Simulation summary

* monoclinic GaInO$_{3}$ (space group Cm): HSE06+D4 calculated min. direct gap 3.173 eV; vs expt.: GaInO3 (β-Ga2O3 type, C2/m): band gap 3.3 eV (approximate)
* ordered InSe$_{0.75}$S$_{0.25}$, 2D sheet, +0.8% in-plane biaxial strain: HSE06@PBE calculated min. direct gap 2.197 eV
* RbBiO2 (space group C2/c): PBE calculated min. direct gap 2.177 eV
* trigonal ordered MoSe$_{0.5}$Te$_{1.5}$ (space group P3m1): GW (G0W0@PBE) (remark: doubtful) calculated min. direct gap 1.198 eV
* Na3Cl2I (space group P-6m2): HSE06@PBE calculated min. direct gap 3.513 eV
* CuPt-ordered In$_{0.5}$Al$_{0.5}$P (space group R3m), (0001) biaxial strain, ε = -4.5%: HSE06@PBE calculated min. direct gap 1.964 eV; vs expt.: In0.5Al0.5P (alloy, F-43m): smallest direct gap 2.69 eV (film, 5 K)
* orthorhombic ordered Si$_{0.5}$Ge$_{0.5}$ (space group Pmm2), (001) biaxial strain, ε = +2.4%: PBE calculated min. direct gap 0.369 eV
* tetragonal PbTiO3 (space group P4mm): LAK calculated min. direct gap 2.825 eV
* cuprite (red copper oxide): PBE calculated min. direct gap 0.385 eV; vs expt.: band gap 2.1 eV (298 K)
* rhombohedral lithium hexafluoroarsenate(V) (LiAsF$_{6}$) (space group R-3): GW (G0W0@PBE) calculated min. direct gap 9.970 eV
* orthorhombic La$_{3}$NbO$_{7}$ (space group Cmcm), uniaxial [100] strain of -1.5%: PBE calculated min. direct gap 3.075 eV
* trigonal CdHgS$_{4}$Zn$_{2}$ (space group P3m1), P = 2 GPa: HSE06@PBE calculated min. direct gap 1.662 eV
* monoclinic ordered Sn$_{0.125}$Ge$_{0.875}$Te (space group Cm): PBE0@PBE calculated min. direct gap 1.405 eV
* SiO2 (space group I41/amd): GLLB-SC calculated min. direct gap 10.03 eV; vs expt.: SiO2 (P42/mnm): optical gap 8.75 eV (single crystal, 290 K, optical absorption threshold)
* monoclinic HfO$_{6}$SnZn$_{2}$ (space group P2$_{1}$/c), (010) biaxial strain, ε = -3%: PBE calculated min. direct gap 2.820 eV
* cubic ordered Sn$_{0.25}$Si$_{0.75}$C (space group P-43m), uniaxial [111] strain of -1.6%: GW (G0W0@PBE) calculated min. direct gap 2.417 eV
* trigonal Al$_{3}$AsSb$_{2}$ (space group P3m1), (11-20) biaxial strain, ε = +1.5%: PBE calculated min. direct gap 0.177 eV
* Sn3GeO8 (space group Immm), +1.5% uniaxial strain along [010], other dimensions held: PBEsol calculated min. direct gap 0.234 eV
* tetragonal zirconium orthogermanate (ZrGeO$_{4}$) (space group I-4m2): PBE0 calculated min. direct gap 5.934 eV
* rhombohedral OSeSr$_{2}$ (space group R-3m): GW (G0W0@PBE) calculated min. direct gap 3.550 eV
* NaLiNb2O6 (space group R3), +0.75% shear strain between [0001] and [1-100]: HSE06@PBE calculated min. direct gap 5.128 eV
* trigonal AlGaN$_{3}$Y (space group P3m1), lattice fixed to that of InGaAlN$_{3}$: HSE06 calculated min. direct gap 3.245 eV
* tetragonal GaNbO$_{6}$Pb$_{2}$ (space group P4/mmm), (100) biaxial strain, ε = +1%: HSE06@PBE calculated min. direct gap 2.812 eV
* laffittite (AgAsHgS$_{3}$), (001) biaxial strain, ε = -0.5%: HSE06@PBE calculated min. direct gap 2.215 eV; vs expt.: unstrained AgAsHgS3 (Cc): band gap 1.9 eV (powder)